First-principles data

Q: What does HSE give for kesterite Cu2ZnSnSe4 in I-4 (+1% biaxial strain in the (001) plane)?
A: The calculated band gap is 0.73 eV.
In the lab, unstrained Cu2ZnSnSe4 (tetragonal, I-4) shows a band gap of 1.0 eV.

Q: What does HSE give for CuAlCl4 in C2?
A: The calculated band gap is 4.67 eV.
Experiment gives CuAlCl4 (P-42c) an optical gap of 4.39 eV (powder, diffuse reflectance).

Task: estimate the HSE12s result for Sn4S6TeSe in Cm (remark: doubtful).
Answer: calculated band gap 0.24 eV

Task: estimate the rev-vdW-DF2 result for Sn3Ge8Pb in P3m1.
Answer: calculated band gap 0.00 eV

Q: What does HSE give for Y3Ru2Cd intermetallic in P4/mmm (on the lattice of Y3Ru2In)?
A: The calculated band gap is 0.00 eV.

Q: What does HISS give for Ta2PtTi3 in R-3m?
A: The calculated band gap is 0.00 eV.

Task: estimate the PBEsol+DMFT result for VP4 (vanadium phosphide) in C2/c.
Answer: calculated band gap 0.00 eV

Q: What does DD-r²SCANH give for Rb2SeBr4I2 in C2/m?
A: The calculated band gap is 2.53 eV.

Q: What does HSE give for NiAl3 intermetallic in P-1?
A: The calculated band gap is 0.00 eV.
When NiAl3 (Pnma) is measured, the band gap is 0 eV (metallic, no gap).

Q: What does HSE give for Zr2CuGe (zirconium copper germanide) in P4/mmm?
A: The calculated band gap is 0.00 eV.

Task: estimate the GGA-PBEsol result for Ca2PtGaO6 (calcium platinum gallium oxide) in R-3 (at 4 GPa).
Answer: calculated band gap 0.00 eV

Q: What does HSE give for MgV2S4O2 in Cm?
A: The calculated band gap is 0.73 eV.

Q: What does HSE give for Ga2SeTe2 in Cc?
A: The calculated band gap is 2.02 eV.
In experiments on Ga2SeTe2 (defect zincblende, vacancies without long-range order, F-43m), the band gap is 1.27 eV (optical transmission and reflectance).

Q: What does DD-PBE0 give for CaGeS2 in Pm (on the lattice of CaGeSe2)?
A: The calculated band gap is 1.40 eV.

Task: estimate the r²SCAN+D3(BJ) result for AgGaTe2 (silver gallium telluride) in I-42d.
Answer: calculated band gap 0.75 eV
Measurements on AgGaTe2 (I-42d) find a band gap of 1.32 eV.

Task: estimate the WC result for CdAt3 in C2.
Answer: calculated band gap 1.26 eV